{"compound": "ordered PbS₀.₇₅Se₀.₂₅", "space_group": "#166", "system": "uniaxial strain ε = -2.4% along [0001]", "method": "GGA-PBE", "volume [Å³ per atom]": 27.6}
{"compound": "HfZrSe2Te2", "system": "sheet", "method": "MS2", "remark": "doubtful", "density of states within about 0.2 eV of the Fermi level [states/eV per atom]": 0.149}
{"compound": "titanium hafnium silicide (TiHfSi)", "space_group": "#194", "system": "(0001) biaxial strain, ε = +2.4%", "method": "PET-OMAD-S (machine-learned potential)", "volume [Å³ per atom]": 16.9}
{"compound": "tin zinc telluride (SnZn₃Te₄)", "space_group": "#123", "system": "under 4 GPa", "method": "r2SCAN meta-GGA", "lattice constant a [Å]": 4.107, "lattice constant c [Å]": 11.44, "density [g/cm³]": 7.103, "mean distance to the nearest neighbour [Å]": 2.794, "shortest distance from Zn to its first shell of neighbours [Å]": 2.747, "longest distance from Zn to its first shell of neighbours [Å]": 2.951}
{"compound": "alpha-cristobalite silicon dioxide", "space_group": "#92", "expt.": "volume 14.27 Å³/atom (diffraction)", "method": "WC", "volume [Å³ per atom]": 14.9}
{"compound": "ordered Cd₀.₅Zn₀.₅Te", "space_group": "#31", "system": "(001) biaxial strain, ε = +2%", "method": "PBE+D3", "energy relative to the unstrained cell [meV/atom]": 6.604, "mean in-plane stress, positive in tension [GPa]": 1.651}
{"compound": "BN", "space_group": "P-6m2", "expt.": "BN (cubic, F-43m): bulk modulus 387 GPa", "method": "GFN1-xTB (tight binding)", "bulk modulus [GPa]": 125}
{"compound": "ordered In₀.₅Ga₀.₅N", "space_group": "#115", "system": "(001) biaxial strain, ε = -1%", "expt.": "In0.5Ga0.5N (alloy, wurtzite, P63mc): band gap 1.75 eV (film, 295 K, optical absorption)", "method": "GW (G0W0 from PBE)", "theoretical band gap [eV]": 0.71}
{"compound": "MgVPBr", "space_group": "#25", "method": "WC", "magnetic moment [μB per atom]": 0.74}
{"compound": "europium tin nitride (EuSnN₂)", "space_group": "#156", "system": "+1.6% (0001) biaxial strain, out-of-plane dimension fixed", "method": "GGA-PBE", "mean Fermi velocity [10⁵ m/s]": 0.858, "largest spin moment on one atom [μB]": 6.333, "energy relative to the unstrained cell [meV/atom]": 5.013, "mean in-plane stress, positive in tension [GPa]": 2.842}
{"compound": "face-centered cubic titanium", "expt.": "Ti (hcp, P63/mmc): Debye temperature 420 K (determined near 4 K)", "method": "GFN1-xTB (tight binding)", "elastic Debye temperature [K]": 482.6}
{"compound": "Cd₅HgS₅Se", "space_group": "#156", "method": "GGA-PBEsol", "lattice constant a [Å]": 4.165, "lattice constant c [Å]": 20.36, "density [g/cm³]": 5.441, "mean distance to the nearest neighbour [Å]": 2.539}
{"compound": "calcium selenide (CaSe₂)", "space_group": "#139", "method": "PBEsol+D3", "remark": "without LO-TO splitting", "highest zone-center phonon [cm⁻¹]": 226}
{"compound": "alpha-CsSnI3", "space_group": "Pm-3m", "system": "-1.2% uniaxial strain along [111]", "method": "GGA-PBEsol", "energy relative to the unstrained cell [meV/atom]": 0.250, "uniaxial stress, positive in tension [GPa]": -0.140}
{"compound": "ScBN₂", "space_group": "#25", "method": "HSE06 hybrid DFT", "theoretical band gap [eV]": 1.15}
{"compound": "α-Ti₃C₂Si", "expt.": "Poisson's ratio 0.192, longitudinal speed of sound 9100 m/s (312 MAX phase), transverse speed of sound 5570 m/s (312 MAX phase), Debye temperature 784 K (312 MAX phase, from elastic constants)", "method": "GGA-PBEsol", "elastic constant C33 [GPa]": 370.1, "elastic constant C44 [GPa]": 167.3, "Poisson's ratio (Hill average)": 0.195, "longitudinal speed of sound in a polycrystal [km/s]": 9.284, "transverse speed of sound in a polycrystal [km/s]": 5.715, "elastic Debye temperature [K]": 826.0}
{"compound": "Al2PAs", "space_group": "R3m", "system": "+3.6% biaxial strain in the (0001) plane", "method": "PBE0", "theoretical band gap [eV]": 2.66}
{"compound": "neodymium palladium oxide (Nd₂PdO₄)", "space_group": "#139", "method": "GGA-PBE", "remark": "doubtful", "magnetic moment [μB per atom]": 0.88}
{"compound": "Sn₂Si₄C₃Ge₃", "space_group": "#156", "method": "GGA-PBEsol", "density of states within about 0.4 eV of the Fermi level [states/eV per atom]": 0.174}
{"compound": "Au-Cu-Sn compound Au₅CuSn₂", "space_group": "#25", "method": "r²SCAN+rVV10", "remark": "doubtful: it includes the strain energy of another functional's geometry", "formation energy [eV per atom]": 0.00}
{"compound": "tricalcium tungstate", "space_group": "#148", "system": "(0001) biaxial strain, ε = -1%", "expt.": "unstrained Ca3WO6 (P21/c): band gap 3.6 eV (powder, diffuse reflectance)", "method": "DFT-LDA", "theoretical band gap [eV]": 3.27}
{"compound": "Zn4TeSe3", "space_group": "P-43m", "system": "at 2 GPa", "method": "PBEsol+D3", "hole mass (harmonic mean over directions) [m_e]": 0.196}
{"compound": "magnesium tin nitride", "space_group": "#166", "expt.": "MgSnN2 (alloy, Fm-3m): band gap 2.3 eV", "method": "PBE0@PBE", "theoretical smallest direct gap [eV]": 3.885}
{"compound": "WCo3PtNi3", "space_group": "P-4m2", "system": "+1% uniaxial strain along [110]", "method": "r2SCAN meta-GGA", "mean transverse strain [%]": -0.276}
{"compound": "ZrSnS4", "system": "sheet, -0.5% biaxial strain in its plane", "method": "HSE06@PBE", "theoretical smallest direct gap [eV]": 1.917}
{"compound": "tetragonal strontium titanium oxide", "expt.": "volume 11.84 Å³/atom (diffraction)", "method": "rSCAN", "volume [Å³ per atom]": 11.9}
{"compound": "RbZn2BO3H2", "space_group": "R32", "method": "AM05", "volume [Å³ per atom]": 14.8}
{"compound": "InSbPAs", "space_group": "#25", "system": "(010) biaxial strain, ε = +1.5%", "method": "GGA-PBE", "volume [Å³ per atom]": 25.1}
{"compound": "scandium orthoaluminate", "space_group": "#146", "system": "(0001) biaxial strain, ε = -0.5%", "method": "GGA-PBEsol", "remark": "doubtful: the k-points may have missed a band edge, or a crossing of bands", "electron effective mass [electron masses]": 2.63}
{"compound": "double perovskite Na₂LiAlH₆", "system": "uniaxial strain ε = +2% along [110]", "expt.": "unstrained Na2LiAlH6 (Fm-3m): density 1.405 g/cm³", "method": "GGA-PBEsol", "density [g/cm³]": 1.460, "mean distance to the nearest neighbour [Å]": 1.928, "shortest distance from Al to its first shell of neighbours [Å]": 1.743, "longest distance from Al to its first shell of neighbours [Å]": 1.758, "mean transverse strain [%]": -0.335}
{"compound": "HfZrTi2O8", "space_group": "I-4", "method": "GGA-PBE", "density [g/cm³]": 6.264, "mean distance to the nearest neighbour [Å]": 1.907, "lattice constant a [Å]": 4.984, "lattice constant c [Å]": 10.53, "mean distance from the Ti site to its 4 nearest neighbours [Å]": 1.859}
{"compound": "cesium sodium gold chloride (Cs₂NaAuCl₆)", "space_group": "#139", "system": "(110) biaxial strain, ε = -1.2%", "method": "PBE+D3(BJ)", "theoretical smallest direct gap [eV]": 0.815}